DFT results

PBE run on AlSb [F-43m] finished: cell volume per atom = 30.3 Å³ per atom; vs lab value: volume = 28.86 Å³/atom (diffraction)
HSE06@PBE run on GaBP2 [P3m1], +3.6% biaxial strain in the (0001) plane finished: calculated VBM–CBM gap = 1.33 eV